Calculated properties

In3GaSe3S [#8] (under uniaxial strain of +1.5% in the [001] direction) was studied in PBEsol+D3(BJ), where its theoretical direct band gap equals 0.400 eV.

Within DFT-HSE06, Mg3BeP2O [#123] is found to have a theoretical direct band gap of 0.528 eV and a harmonic average of the effective mass of holes over crystal directions of 0.467 m_0.

alpha-quartz silicon dioxide (under uniaxial strain of +0.5% in the [0001] direction) was studied in GAM, where its theoretical direct band gap equals 6.061 eV. In the lab, unstrained SiO2 (P42/mnm) shows an optical gap of 8.75 eV (single crystal, 290 K, optical absorption threshold).

MgLaCuP2 [#156] (in the MgYCuP2 lattice) was studied in AM05, where its theoretical direct band gap equals 1.030 eV.

Within DFT-PBEsol, GaAlB2P4 [#38] is found to have a theoretical direct band gap of 0.596 eV.

Y2In2BN5 [R-3m] was studied in HISS, where its theoretical direct band gap equals 2.691 eV and its harmonic average of the effective mass of holes over crystal directions equals 0.637 m_0.

BaSrCdP2 [#36] was studied in mBEEF, where its theoretical direct band gap equals 1.516 eV.

Within PBE0, arsenic(III) selenide [#12] (under uniaxial strain of -1.5% in the [010] direction) is found to have a theoretical direct band gap of 1.728 eV. Measurements on unstrained As2Se3 (phase not stated) find a smallest direct gap of 2.2 eV (single crystal, optical absorption and photoconduction).

PbCd4Se5 [#44] (applied [100]–[010] shear of +1.8%) was studied in DFT-HSE06, where its theoretical direct band gap equals 2.160 eV, its strain energy equals 0.227 meV atom⁻¹ and its shear stress equals 0.130 GPa.

NaLiAg2HfS4 [#111] ((001) in-plane biaxial strain of +2%) was studied in SCAN, where its theoretical direct band gap equals 2.842 eV.

KAg2PS4 [#121] was studied in HSEsol, where its theoretical direct band gap equals 2.814 eV.

Ga3Al4N7 [#160] was studied in DFT-HSE06, where its theoretical direct band gap equals 3.958 eV.

Within M06-2X, Ba2AgCuTe2F2 [#115] is found to have a theoretical direct band gap of 5.106 eV.

tristrontium aluminate [#139] was studied in DFT-HSE06, where its theoretical direct band gap equals 3.862 eV. In experiments on Sr3Al2O6 (Pa-3), the band gap is 6.3 eV.

sodium telluride [#129] was studied in DFT-HSE06, where its theoretical direct band gap equals 2.407 eV.

MgInGaO4 [#160] ((0001) in-plane biaxial strain of -1%) was studied in WC, where its theoretical direct band gap equals 2.223 eV.

Within r2SCAN0, ZnAlPSe [R3m] is found to have a theoretical direct band gap of 4.141 eV.

yttrium indium oxide [#194] was studied in DFT-PBEsol, where its theoretical direct band gap equals 2.383 eV.

Ga2AsSb [P3m1] was studied in DFT-HSE06, where its theoretical direct band gap equals 0.196 eV. Measurements on GaAs0.5Sb0.5 (alloy, F-43m) find a band gap of 0.81 eV.

Within HSE12s+SOC, LiSn2I5 [#5] (+2% strain along the [100] axis, no transverse cell relaxation) is found to have a theoretical direct band gap of 1.805 eV.

Within DFT (LDA), MgZnCd2Te4 [#8] ((010) in-plane biaxial strain of -3%) is found to have a theoretical direct band gap of 1.100 eV.

SnZrGe2O7 [#5] was studied in B3LYP, where its theoretical direct band gap equals 4.592 eV.

Within GLLB-SC, SrSe2 [#15] is found to have a theoretical direct band gap of 1.504 eV.

Tl2GeClBr3 [#71] was studied in BEEF-vdW, where its theoretical direct band gap equals 1.568 eV.